DFT results

compound	symmetry	measured	theory	calculated band gap Eg [eV]
YAlTe3	Ama2	-	evGW0	2.41
YMgGa	P-62m, hexagonal	-	r²SCAN	0.00
ordered Zr0.625Ti0.375N	R-3m, rhombohedral	-	r²SCAN	0.00
AlSiCN	P3m1, trigonal	-	GW (G0W0 from r2SCAN)	1.94
ScNiSn	Pnma, orthorhombic	-	r²SCAN	0.00
BiSc4Te3	P-3m1, trigonal	-	r2SCAN+rVV10	0.00
BaCdSbF	P4/nmm	-	HSE06	0.87
La2ZrO5	Pnma, orthorhombic	-	HSE06	5.21
Rh2Ir3	I4/mmm, tetragonal	-	r²SCAN	0.00
spinel ZnIn2O4	Fd-3m, cubic	-	an optimally tuned hybrid with spin-orbit coupling	3.50
LaWN3	R3c	band gap 1.2 eV (powder)	HSE06	2.03
B3 ZnO	-	band gap 3.27 eV (zinc blende)	DD-RSH-CAM with spin-orbit coupling	3.76
ordered ZnSe0.75S0.25	P-43m, cubic	-	HSE06	2.59
wurtsalt ZnZrN2	-	-	HSE06	3.21
SrGeSe2	Pnma, orthorhombic	-	HSE06	1.26
CuCdAlTe3	Cm, monoclinic	-	DD-RSH-CAM with spin-orbit coupling	1.67
MoGe	P213, cubic	-	r²SCAN	0.00
Sc2WO6	P321, trigonal	-	HSE06	4.55
B1 BaO	-	band gap 4.0 eV (rocksalt)	TASK	3.41
Bi2TeS2	R3m, rhombohedral	-	HSE06	1.21
B2AsP	I-42d, tetragonal	-	HSE06	1.86
CuGa3P2Se2	P-4m2, tetragonal	-	DD-r2SCANH with spin-orbit coupling	1.48
ScFe2Si2	Pbcm, orthorhombic	-	r²SCAN	0.23
zinc-blende CdSe	F-43m, cubic	band gap 1.7 eV (zincblende, 300 K)	HSE06	1.52
BaY2Si2O7F2	P-1, triclinic	-	G0W0 with spin-orbit coupling	8.19
MgCoSi2	Cmcm	-	r²SCAN	0.00
ZnCN2	I-42d, tetragonal	band gap 4.32 eV (indirect gap)	HSE06	4.90
Li2AlF5	Cmcm, orthorhombic	-	GW (G0W0 from r2SCAN)	13.23
forsterite (Mg2SiO4)	-	band gap 8.4 eV (forsterite, single crystal)	HSE06	6.70
KHf2(PO4)3	R-3c, rhombohedral	-	evGW0	8.96
Ba6ZrS8	Fm-3m	-	evGW0	4.06
zinc-blende GeSi	F-43m	Si0.5Ge0.5 (alloy, amorphous): optical gap 1.45 eV (film, hydrogenated a-Si,Ge:H, about 50 at.% Ge, glow discharge, Tauc plot)	HSE06	1.08